DFT results

In the lab, undoped FeSi2 (orthorhombic β, Cmce) shows a band gap of 0.85 eV (298 K, direct). With GGA-PBEsol, we obtain for Cr substituting for Fe (site 2 of 2) in orthorhombic FeSi$_2$ (1 out of 8) a computed widest gap near the Fermi level of 0.628 eV and a computed gap between filled and empty levels of 0.056 eV. Calculations on Zn7S3Te4 (Imm2) with MACE-MPA-0 (machine-learned potential) yield a formation energy of -0.58 eV per atom. With HISS, we obtain for V$_7$Ru$_5$(010) (#65) (film thickness 12.6 Å) a density of states within about 0.2 eV of the Fermi level of 0.527 states/eV per atom. Calculations on Rh$_4$Ni (#71) with r²SCAN yield a density of states within about 0.2 eV of the Fermi level of 1.465 states/eV per atom. Calculations on Pd substituting for Cu in SrCuTaS$_4$ (#11) (1 out of 4) with HSE yield a computed widest gap near the Fermi level of 1.606 eV, a computed gap between filled and empty levels of 1.606 eV, a net spin moment of the cell of 1 μB and a largest spin moment on one atom of 0.550 μB. With HISS+SOC, we obtain for K$_3$LaF$_6$(010) (#12) (film thickness 10.0 Å) a computed band gap of 8.00 eV. With r²SCAN, we obtain for Al substituting for Zn (site 1 of 2) in HgZn2S3 (R3m) (1 in 8) a lattice constant a of 3.904 Å, a lattice constant c of 29.81 Å, a mean distance from the doped site to its 4 nearest neighbours of 2.302 Å and a change in volume per atom of 1.407 %. Calculations on the (10-10) surface of PtB (P-3m1) (13.3 Å film) with r²SCAN+SOC yield a surface energy of 1.62 J/m². Calculations on Sb substituting for Nb in Nb$_3$Ir (#223) (1 out of 24) with r²SCAN+SOC (remark: doubtful: it includes the strain energy of another functional's geometry) yield a substitution energy of 0.79 eV. With HSE, we obtain for Cd substituting for In in InAl$_5$P$_2$As$_4$ (#6) (1 out of 4) (remark: doubtful: a missing or small moment may come from starting with too little spin, or none) a computed widest gap near the Fermi level of 1.367 eV, a net spin moment of the cell of 0.000 μB and a largest spin moment on one atom of 0.000 μB. Calculations on HfSn2S2Te3Se (Cm) with DFT-LDA yield a density of states within about 0.4 eV of the Fermi level of 0.366 states/eV per atom. With MS1, we obtain for CaSiN$_2$ (#122) a hole mass (harmonic mean over directions) of 1.347 m_e. With DFT-LDA, we obtain for the (10-11) surface of Pt6Zn8Al (R-3) (11.7 Å film) (remark: doubtful: it includes the strain energy of another functional's geometry) a surface energy of 1.72 J/m². With r²SCAN, we obtain for Pd5Zn (C2/m) an elastic Debye temperature of 281.8 K. Calculations on Hf$_2$Sb(001) (#139) (film thickness 14.2 Å) with r²SCAN+rVV10 yield a density of states within about 0.2 eV of the Fermi level of 1.091 states/eV per atom. Experiment gives WB (Cmcm) a band gap of 0 eV (a metal, no gap). Calculations on CrB-type WB with r²SCAN+rVV10 yield a computed band gap of 0.00 eV. Calculations on a sheet of BaSeS (Cmcm) (1 layer) with optB86b-vdW yield an ionization energy of 4.85 eV. Calculations on MnPt$_4$Fe$_5$ (#83) with GGA-PBEsol yield a density of 13.94 g/cm³, a mean distance to the nearest neighbour of 2.624 Å, a lattice constant a of 5.938 Å, a lattice constant c of 3.764 Å and a mean distance from Fe to its 12 nearest neighbours of 2.658 Å. Calculations on Zr$_3$TiFe$_2$As$_3$ (#38) with PET-OMat-S (machine-learned potential) yield a formation energy of -0.81 eV per atom. With OFR2, we obtain for Pt substituting for Nb in Nb3Au (Pm-3n) (1 in 24) (remark: doubtful: it includes the strain energy of another functional's geometry) a substitution energy of -0.92 eV. With HISS, we obtain for V$_2$CdCl$_6$ (#12) (remark: not the ground state) a computed band gap of 4.41 eV. Calculations on Y substituting for Ag in AgBC4N4 (P-43m) (1 in 4) with optB88-vdW yield a net spin moment of the cell of 1.999 μB and a largest spin moment on one atom of 0.524 μB. Calculations on CaMg$_4$Sn$_3$ (#123) with GGA-PBEsol yield a density of states within about 0.4 eV of the Fermi level of 0.284 states/eV per atom. With SevenNet-0 (machine-learned potential), we obtain for NiCuSn$_6$ (#148) a shear modulus (Hill average) of 3.66 GPa, a Young's modulus (Hill average) of 10.75 GPa, an elastic constant C11 of 72.76 GPa, an elastic constant C12 of 57.81 GPa, an elastic constant C13 of 51.34 GPa and an elastic constant C33 of 62.69 GPa.